First-principles data

compound & space group & system & theory & result & expt. \\
\hline
Cl3 In1 Li2 & Immm & - & DFT (r2SCAN) & lattice parameter a 4.097 Å; b 5.196 Å; lattice parameter c 12.60 Å; mass density 2.911 g/cm^3; average nearest-neighbor distance 2.561 Å; mean nearest-neighbour (NN) distance of lithium for a coordination number of 5 2.492 Å & - \\
F4 Fr2 Zn1 & I4/mmm & - & DFT (r2SCAN) & lattice parameter a 4.325 Å; lattice parameter c 14.94 Å; mass density 6.980 g/cm^3; average nearest-neighbor distance 2.331 Å & - \\
Bi2 O1 S2 & P4/nmm & +2% biaxial strain in the (001) plane & HSE06+D3 & lattice parameter a 4.006 Å; lattice parameter c 13.75 Å; mass density 7.496 g/cm^3; average nearest-neighbor distance 2.502 Å; d_min(O–first shell) 2.345 Å; longest O bond length in the first coordination shell 2.345 Å & unstrained Bi2 O1 S2 (tetragonal layered, CeOBiS2 type, P4/nmm): a = 3.961, c = 13.802 Å (300 K, synchrotron powder XRD) \\
body-centered cubic Mo & - & - & DFT (r2SCAN) & lattice parameter a 3.151 Å; mass density 10.19 g/cm^3; average nearest-neighbor distance 2.729 Å; mean nearest-neighbour (NN) distance of molybdenum for a coordination number of 8 2.729 Å & a = 3.147 Å (powder, 298 K, X-ray diffraction), density = 10.2 g/cm³ (bc cubic, 293 K) \\
Mo1 N2 & P6_3/mmc & at 10 GPa & DFT (r2SCAN) & lattice parameter a 2.882 Å; lattice parameter c 7.687 Å; mass density 7.445 g/cm^3; average nearest-neighbor distance 1.605 Å; d_min(N–first shell) 1.370 Å; longest N bond length in the first coordination shell 1.370 Å & - \\
As4 Be1 Cd1 Ge2 & I-4 & +1% uniaxial strain along [001] & hybrid DFT (HSE06) & lattice parameter a 5.642 Å; lattice parameter c 11.31 Å; mass density 5.223 g/cm^3; average nearest-neighbor distance 2.375 Å; d_min(Ge–first shell) 2.438 Å; longest Ge bond length in the first coordination shell 2.469 Å & - \\
SrHN & Pnma & - & DFT (r2SCAN) & lattice parameter a 7.534 Å; b 3.946 Å; lattice parameter c 5.596 Å; mass density 4.098 g/cm^3; average nearest-neighbor distance 1.529 Å & - \\
PdCoO2 delafossite & - & +0.5% uniaxial strain along [0001] & DFT (r2SCAN) & lattice parameter a 2.821 Å; lattice parameter c 17.84 Å; mass density 7.992 g/cm^3; average nearest-neighbor distance 1.922 Å; d_min(Pd–first shell) 2.008 Å; longest Pd bond length in the first coordination shell 2.008 Å & unstrained PdCoO2 (3R delafossite, R-3m): a = 2.83, c = 17.73 Å (300 K) \\
CsScSSe & R3m & - & DFT (r2SCAN) & lattice parameter a 3.956 Å; lattice parameter c 24.53 Å; mass density 4.328 g/cm^3; average nearest-neighbor distance 2.872 Å & - \\
ordered Mg0.5Zn0.5O & P3m1 & -1% biaxial strain in the (0001) plane & DFT (r2SCAN) & lattice parameter a 3.227 Å; lattice parameter c 10.39 Å; mass density 4.313 g/cm^3; average nearest-neighbor distance 1.964 Å; d_min(O–first shell) 1.951 Å; longest O bond length in the first coordination shell 1.986 Å & - \\
Pb7 Se4 Te3 & R3m & - & DFT (r2SCAN) & lattice parameter a 4.477 Å; lattice parameter c 76.68 Å; mass density 8.044 g/cm^3; average nearest-neighbor distance 3.145 Å & - \\
Ga2 Ru1 & Fddd & +2.25% biaxial strain in the (001) plane & DFT (r2SCAN) & lattice parameter a 4.834 Å; b 8.374 Å; lattice parameter c 8.565 Å; mass density 9.216 g/cm^3; average nearest-neighbor distance 2.546 Å; d_min(Ga–first shell) 2.546 Å & Ga2 Ru1 (orthorhombic TiSi2 type, Fddd): a = 8.19, c = 8.712 Å (ceramic, powder XRD, on the paper's own axes) \\
ordered K0.5Rb1.5PdH2 & Amm2 & -2.4% uniaxial strain along [010] & hybrid DFT (HSE06) & lattice parameter a 6.105 Å; b 5.935 Å; lattice parameter c 12.84 Å; mass density 3.659 g/cm^3; average nearest-neighbor distance 2.201 Å; d_min(Pd–first shell) 1.692 Å & - \\
NaRhS2 & P-3m1 & +2% uniaxial strain along [11-20] & DFT (r2SCAN) & lattice parameter a 3.604 Å; lattice parameter c 6.300 Å; mass density 4.398 g/cm^3; average nearest-neighbor distance 2.514 Å; d_min(S–first shell) 2.398 Å; longest S bond length in the first coordination shell 2.414 Å & - \\
wurtzite CdSe & P6_3mc & - & DFT (PBEsol) & lattice parameter a 4.296 Å; lattice parameter c 7.012 Å; mass density 5.672 g/cm^3; average nearest-neighbor distance 2.629 Å; d_min(Cd–first shell) 2.629 Å; longest Cd bond length in the first coordination shell 2.634 Å & a = 4.299, c = 7.01 Å (hexagonal), density = 5.66 g/cm³ (cadmoselite, wurtzite type, X-ray density) \\
ordered MgSe0.4Te0.6 & I-4m2 & -1.6% uniaxial strain along [001] & DFT (r2SCAN) & lattice parameter a 4.472 Å; lattice parameter c 30.48 Å; mass density 3.608 g/cm^3; average nearest-neighbor distance 2.691 Å; d_min(Se–first shell) 2.602 Å; longest Se bond length in the first coordination shell 2.611 Å & - \\